DFT results

- PtNiCu2 [No. 123]: vdW-DF3-opt1 volume 12.2 Å³ per atom
- InGa4As2Sb3 [No. 44], (001) biaxial strain, ε = +2%: HISS volume 27.6 Å³ per atom
- RhPtSi [No. 216]: DFT (PBEsol) volume 14.6 Å³ per atom
- D022 NbGa3, under uniaxial strain of -0.8% in the [001] direction: r2SCAN+rVV10 volume 15.5 Å³ per atom [experiment: unstrained NbGa3 (I4/mmm): volume = 15.65 Å³/atom (293 K, diffraction)]